## 3C-SiC(110) surface, 6.2 Å film with H-terminated surfaces
PBE results
electron affinity: 2.71 eV

## Ga₄AlP₂As₃ (space group R3m)
r2SCAN results
electron effective mass: 0.12 electron masses

## Al₃PAs₂ (space group I4̄m2), neutral Al vacancy defect (next to 4 As), 30 atoms per supercell
PBEsol results
net spin moment of the cell: 1.048 μB
largest spin moment on one atom: 0.069 μB

## anatase TiO2 (space group I41/amd), (100) surface, 3.8 Å film
PBEsol results
ionization energy: 7.45 eV
experimental value: TiO2 (anatase, I41/amd): ionisation energy 7.3 eV (valence band maximum relative to vacuum)

## ordered Zr₀.₂Ti₀.₈N(001) surface (space group Immm), 22.7 Å thin film
optB88-vdW results
work function: 3.36 eV

## ordered AlAs₀.₅Sb₀.₅ (space group R3m)
PET-OMAD-S (machine-learned potential) results
lowest optical phonon at the zone centre (negative if imaginary): 58.94 cm⁻¹

## Co₄Pd₃ (space group C2/m), substitutional Cu on the Pd site (site 2 of 2), 11.1% Cu doping
PBEsol results
lattice constant a: 11.05 Å
lattice constant b: 2.607 Å
lattice constant c: 6.341 Å
mean distance from the doped site to its 12 nearest neighbours: 2.619 Å
change in volume per atom: -1.277 %

## HfTaSe₄ (space group P2/m), freestanding sheet, 2-layer
PBE+D3(BJ) results
density of states within about 0.2 eV of the Fermi level: 0.369 states/eV per atom

## Ta2ZrN3 (space group P-6m2), Cl substituting for N (site 3 of 4), 16.7% Cl
PBEsol results
lattice constant a: 2.986 Å
lattice constant c: 18.74 Å
mean distance from the doped site to its 6 nearest neighbours: 2.735 Å
change in volume per atom: 8.528 %

## TiSi (space group Cmmm), Hf substituting for Ti, 25% Hf
r2SCAN results
lattice constant a: 3.750 Å
lattice constant b: 4.350 Å
lattice constant c: 3.752 Å
mean distance from the doped site to its 12 nearest neighbours: 2.815 Å
change in volume per atom: 6.228 %

## PtPd3Si3Ge (space group Cc)
r2SCAN results
density of states within about 0.4 eV of the Fermi level: 0.254 states/eV per atom
energy of mixing from PtPd3Si4 and PtPd3Ge4 in the Cmc21 structure: 13.32 meV/atom

## tetragonal CsAuCl₃ perovskite
PBEsol results
volume: 28.9 Å³ per atom
experimental value: volume 30.49 Å³/atom (diffraction)